Computed values

Experimentally, Ni2O4Si (Fd-3m) has a volume of 9.30 Å³/atom (293 K, diffraction). At the vdW-DF3-opt2 level, Ni2O4Si [Fd-3m, cubic] shows a volume per atom of 9 A^3/atom.
In experiments on I2Mo (Cmce), the volume is 34.64 Å³/atom (diffraction). At the r²SCAN level, I2Mo [Cmce, orthorhombic] shows a volume per atom of 38 A^3/atom.
Experimentally, MgMoO4 (C2/m) has a volume of 13.23 Å³/atom (293 K, diffraction). According to BLYP, β-MgMoO4 [C2/m] has a volume per atom of 14 A^3/atom.
Measurements on MnAs (Pnma) find a volume of 16.73 Å³/atom (diffraction). At the r²SCAN level, α-MnAs [P63/mmc] shows a volume per atom of 17 A^3/atom.
At the MACE-MPA-0 (a learned potential that was trained on PBE), at its own relaxed structure and not DFT's level, alpha-CNb2 [Pnma, orthorhombic] shows a volume per atom of 14 A^3/atom.
Experiment gives IrSe2 (Pnma) a volume of 19.35 Å³/atom (diffraction). According to MS2, IrSe2 [Pnma, orthorhombic] has a volume per atom of 19 A^3/atom.
At the PET-MAD (a learned potential that was trained on r2SCAN), at its own relaxed structure and not DFT's level, MoSi2-type Al2Os shows a volume per atom of 14 A^3/atom.
At the RPBE level, FeB-type PtY [Pnma, orthorhombic] shows a volume per atom of 23 A^3/atom.
Experimentally, Ni3S4 (Fd-3m) has a volume of 15.10 Å³/atom (diffraction). At the HSE06+D3 level, polydymite (Ni3S4) (remark: D3 may have made this false) shows a volume per atom of 15 A^3/atom.
As measured, FeGe (P213) has a volume of 12.89 Å³/atom (diffraction). At the r2SCANh level, hexagonal FeGe shows a volume per atom of 15 A^3/atom.
At the LDA level, 312 MAX phase C2GeTi3 shows a volume per atom of 12 A^3/atom.
At the r2SCAN+D3 level, B4C [Cm, monoclinic] shows a volume per atom of 7 A^3/atom.
Experiment gives GeS (Pnma) a volume of 20.48 Å³/atom (diffraction). According to HSE06+D3, orthorhombic GeS [Pnma] (remark: D3 may have made this false) has a volume per atom of 21 A^3/atom.
According to r²SCAN, Br5RbSn2 [I4/mcm, tetragonal] has a volume per atom of 34 A^3/atom.
When Br5Pb2Rb (I4/mcm) is measured, the volume is 32.05 Å³/atom (diffraction). At the PBE+D3 level, Br5Pb2Rb [I4/mcm, tetragonal] shows a volume per atom of 32 A^3/atom.
In the lab, CdCsSe3Tb (Cmcm) shows a volume of 31.23 Å³/atom (153 K, diffraction). At the revTPSS level, CdCsSe3Tb [Cmcm, orthorhombic] shows a volume per atom of 32 A^3/atom.
When Ni3B (Pnma) is measured, the volume is 9.48 Å³/atom (293 K, diffraction). At the vdW-DF-cx level, Ni3B [Pnma] shows a volume per atom of 9 A^3/atom.
Experimentally, In3Tm (Pm-3m) has a volume of 23.53 Å³/atom (diffraction). According to rVV10, L12 In3Tm has a volume per atom of 25 A^3/atom.
As measured, LuNaS2 (R-3m) has a volume of 21.69 Å³/atom (300 K, diffraction). At the r2SCAN+D3 level, LuNaS2 [R-3m, rhombohedral] shows a volume per atom of 21 A^3/atom.
As measured, Ce8S15Sb2 (I41cd) has a volume of 24.67 Å³/atom (293 K, diffraction). At the LDA level, Ce8S15Sb2 [I41cd, tetragonal] shows a volume per atom of 22 A^3/atom.
According to r2SCAN+D4, filled skutterudite CeFe4P12 [Im-3, cubic] has a volume per atom of 14 A^3/atom.
According to revTPSS, CsO6Os2 [Fd-3m, cubic] has a volume per atom of 15 A^3/atom.
In experiments on AlFe (Pm-3m), the volume is 12.32 Å³/atom (diffraction). According to B3LYP, B2 AlFe has a volume per atom of 14 A^3/atom.
Measurements on Cu12S13Sb4 (I-43m) find a volume of 19.00 Å³/atom (295 K, diffraction). According to GGA-PBE, Cu12S13Sb4 [I-43m, cubic] has a volume per atom of 19 A^3/atom.
Experiment gives Ba2YInTe5 (Cmc21) a volume of 35.49 Å³/atom (153 K, diffraction). At the GGA-PBE level, Ba2YInTe5 [Cmc21] shows a volume per atom of 37 A^3/atom.
According to HSE, BaN6 [P21/m, monoclinic] has a volume per atom of 16 A^3/atom.
In experiments on MgO5Te2 (Pbcn), the volume is 14.44 Å³/atom (295 K, diffraction). According to RPBE, MgO5Te2 [Pbcn, orthorhombic] has a volume per atom of 16 A^3/atom.
Experiment gives CdCeCsSe3 (Cmcm) a volume of 32.91 Å³/atom (153 K, diffraction). According to rev-vdW-DF2, CdCeCsSe3 [Cmcm, orthorhombic] has a volume per atom of 33 A^3/atom.
In the lab, CdGe2Na2Se6 (Cc) shows a volume of 27.11 Å³/atom (296 K, diffraction). At the vdW-DF-cx level, CdGe2Na2Se6 [Cc, monoclinic] shows a volume per atom of 27 A^3/atom.
Experiment gives LiGaSe2 (Pna21) a volume of 22.98 Å³/atom (diffraction). According to rVV10, LiGaSe2 [Pna21] has a volume per atom of 24 A^3/atom.
Experimentally, Co2Si (Pnma) has a volume of 10.89 Å³/atom (diffraction). At the vdW-DF3-opt2 level, alpha-Co2Si shows a volume per atom of 10 A^3/atom.
As measured, B6Na3O13V (P212121) has a volume of 10.77 Å³/atom (273 K, diffraction). According to r2SCAN+D4, B6Na3O13V [P212121, orthorhombic] has a volume per atom of 10 A^3/atom.